Calculations on Si3Sn (space group P-3m1, #164) with RPBE yield a calculated band gap of 0.00 eV.
Calculations on Na3Li2FeO4 (space group Pmn21) with PBE+U yield a largest spin moment on one atom of 4.140 μB.
Calculations on CdSnP2 (space group R3m) (-2.4% uniaxial strain along [1-100], other dimensions held) with PBE+D3(BJ) yield a density of states within about 0.2 eV of the Fermi level of 0.120 states/eV per atom.
Calculations on Al3Cu (space group R-3m, #166) (+1.5% biaxial strain in (11-20), no Poisson relaxation) with GGA-PBE (remark: doubtful) yield a mean Fermi velocity of 10.30 10⁵ m/s and a mean in-plane stress, positive in tension of 2.750 GPa.
Calculations on In4AlN3As2 (space group R3m) with GGA-PBE yield a lattice constant a of 3.740 Å, a lattice constant c of 48.29 Å, a density of 5.776 g/cm³ and a mean distance to the nearest neighbour of 2.241 Å.
With GGA-PBEsol, we obtain for AgLuS2 (space group R-3m) a density of 7.300 g/cm³, a mean distance to the nearest neighbour of 2.690 Å, a lattice constant a of 3.891 Å, a lattice constant c of 18.06 Å and a mean distance from the Ag site to its 6 nearest neighbours of 2.734 Å.
Calculations on AlInN5Sc3 (space group C2/m, #12) with GGA-PBE (remark: doubtful) yield a mean electron mass of 0.69 electron masses.
Calculations on Cr2Mo5 (space group Fmmm, #69) with GGA-PBE yield a density of states within about 0.2 eV of the Fermi level of 0.734 states/eV per atom.
With LDA, we obtain for Mg3SiGe2N6 (space group C2/m) (remark: doubtful) a hole mass (harmonic mean over directions) of 1.048 m_e.
With PBE+D3, we obtain for alpha-sodium aluminum dioxide ([1-100] axis strained uniaxially by +1%) a mean electron mass of 0.39 electron masses.
Calculations on GeSi (space group P-3m1, #164) with GGA-PBE yield a volume of 21.9 Å³ per atom.
With PET-OMat-S (machine-learned potential), we obtain for NiAl (nickel monoaluminide) (space group R-3m, #166) ((0001) plane strained biaxially by +0.8%) a lowest optical phonon at the zone centre (negative if imaginary) of 194.1 cm⁻¹.
With GGA-PBE, we obtain for CrFe3Zr2 (space group Amm2, #38) a lattice constant a of 8.193 Å, a lattice constant b of 4.918 Å and a lattice constant c of 8.633 Å.
With SevenNet-0 (machine-learned potential), we obtain for Tl2VCS (space group P-6m2) a volume of 20.1 Å³ per atom.
When ZnTe (zinc blende, F-43m) is measured, the hole mass is 0.6 m_e (single value). Calculations on ZnTe (zinc telluride) (space group P63mc, #186) with GGA-PBE yield a hole mass (harmonic mean over directions) of 0.190 m_e.
With GGA-PBEsol, we obtain for GeO12Si4Sn (space group C2, #5) (P = 4 GPa) a volume of 12.3 Å³ per atom.
With HSE, we obtain for Cl4CsIn (space group P42/nmc, #137) (P = 2 GPa) a calculated smallest direct gap of 5.123 eV.
Calculations on Cd4HgSe5 (space group I-4m2) with GGA-PBEsol (remark: doubtful: the gap is so narrow that the bands may be crossed or inverted) yield a calculated smallest direct gap of 0.134 eV.
Measurements on ZnF2 (P42/mnm) find a band gap of 7.0 eV. Calculations on ZnF2 (zinc(II) fluoride) (space group Pbcn, #60) with revPBE+D3 yield a calculated band gap of 4.25 eV.
With GGA-PBEsol, we obtain for rhombohedral perovskite rubidium germanium triiodide (+3% biaxial strain in (10-10), no Poisson relaxation) (remark: doubtful: the k-mesh, or the interpolation on it, may be too coarse) a mean distance to the nearest neighbour of 3.032 Å, a shortest distance from I to its first shell of neighbours of 2.806 Å and a longest distance from I to its first shell of neighbours of 3.169 Å.
With MACE-MPA-0 (machine-learned potential), we obtain for Cu2CdSnO4 (space group C2/m) a bulk modulus of 93 GPa.
Calculations on Al3GaO8Zn2 (space group Cm, #8) ((010) plane strained biaxially by -3%) with LDA yield a volume of 9.5 Å³ per atom.
In experiments on AlAs (cubic, F-43m), the density is 3.731 g/cm³ (single crystal). Calculations on WZ aluminium arsenide with r²SCAN yield a density of 3.696 g/cm³, a mean distance to the nearest neighbour of 2.456 Å, a lattice constant a of 4.006 Å, a lattice constant c of 6.589 Å and a mean distance from the Al site to its 4 nearest neighbours of 2.459 Å.
Measurements on unstrained AlTaO4 (Pbcn) find a volume of 10.06 Å³/atom (diffraction). Calculations on AlTaO4 (aluminum orthotantalate) (space group Pbcn, #60) ((010) plane strained biaxially by -0.8%) with MACE-MPA-0 (machine-learned potential) yield a volume of 10.2 Å³ per atom.